Computed values

Task: estimate the GGA-PBEsol result for PbYGaO$_4$ (lead yttrium gallium oxide) [I4mm] (remark: doubtful: it relaxed to a cell whose proportions differ from the given one's by over 8%).
Answer: V/N 12.6 Å3/atom

Task: estimate the TPSS result for Ni3B [R-3c] (remark: doubtful).
Answer: electronic density of states near the Fermi level (within about 0.2 eV) 0.438 states/eV per atom

Task: estimate the GGA-PBE result for Pd2TeSe3 [P21] (-0.75% biaxial strain in the (010) plane).
Answer: electronic density of states near the Fermi level (within about 0.4 eV) 0.565 states/eV per atom

Q: What does WC give for GeSb2Se2Te2 [R-3m] (remark: doubtful: it includes the strain energy of another functional's geometry)?
A: The E$_f$ is -0.02 eV atom⁻¹.

When unstrained BaAg5 (P6/mmm) is measured, the volume is 22.42 Å³/atom (diffraction).
Task: estimate the PET-OMat-S (machine-learned potential) result for BaAg$_5$ intermetallic [P6/mmm] (-1.6% biaxial strain in the (0001) plane).
Answer: V/N 23.1 Å3/atom

Task: estimate the GGA-PBE result for In4Al2N3Sb3 [Cm].
Answer: density 5.914 g/cm^3, average distance from each atom to its closest neighbor 2.233 Å, length of lattice vector a 5.806 Å, unit cell dimension b 10.11 Å, lattice parameter c 9.006 Å and lattice angle β of the conventional cell 102.1 degrees

Q: What does r2SCAN meta-GGA give for Ti$_3$Ta$_3$Al$_2$C$_4$ (titanium tantalum aluminum carbide) [P3m1]?
A: The V/N is 13.0 Å3/atom.

Q: What does PBE+D3(BJ) give for α-zirconium nitride bromide (+0.8% biaxial strain in the (001) plane) (remark: doubtful)?
A: The directionally averaged hole effective mass (harmonic mean) is 0.670 m0.

Task: estimate the HSE06 hybrid DFT result for SnSi$_2$Ge$_3$ [Imm2] (+2.4% biaxial strain in the (001) plane, other dimensions held).
Answer: calculated band gap E$_g$ 0.83 eV

Task: estimate the GGA-PBE result for ordered Sn$_{1.5}$Ge$_{1.5}$N$_4$ [P-6] (+3% biaxial strain in the (0001) plane).
Answer: length of lattice vector a 8.767 Å, lattice parameter c 3.245 Å, density 5.274 g/cm^3, average distance from each atom to its closest neighbor 1.935 Å, shortest center-to-vertex distance in the Sn coordination polyhedron 2.033 Å and longest center-to-vertex distance in the Sn coordination polyhedron 2.121 Å

Q: What does GGA-PBE give for Pb3CdSe4 [C2/m] (-1.5% biaxial strain in the (100) plane)?
A: The V/N is 28.2 Å3/atom.

Task: estimate the SevenNet-l3i5 (machine-learned potential) result for Pt2NiAg2Cu7 [Pmm2] (remark: without LO-TO splitting).
Answer: ω$_{max}$(Γ) 236 cm^-1

Task: estimate the MACE-MPA-0 (machine-learned potential) result for CuScSn2O6 [Pmm2].
Answer: E$_f$ -1.84 eV atom⁻¹

Task: estimate the DFT-LDA result for LaBiAl$_2$O$_6$ (lanthanum bismuth aluminum oxide) [P4/mmm].
Answer: density 7.973 g/cm^3, average distance from each atom to its closest neighbor 2.016 Å, length of lattice vector a 3.731 Å, lattice parameter c 7.450 Å and average distance from the Bi site to its 12 nearest neighbors 2.637 Å

Task: estimate the GGA-PBE result for BaTiSe$_2$H$_2$ [Pmm2].
Answer: V/N 17.2 Å3/atom

Task: estimate the GGA-PBE result for ordered Ta$_{1.5}$Nb$_{0.5}$TiC$_3$ [C2] (at 10 GPa).
Answer: length of lattice vector a 5.372 Å, unit cell dimension b 9.304 Å, lattice parameter c 5.373 Å, density 10.54 g/cm^3, average distance from each atom to its closest neighbor 2.173 Å and shortest center-to-vertex distance in the C coordination polyhedron 2.157 Å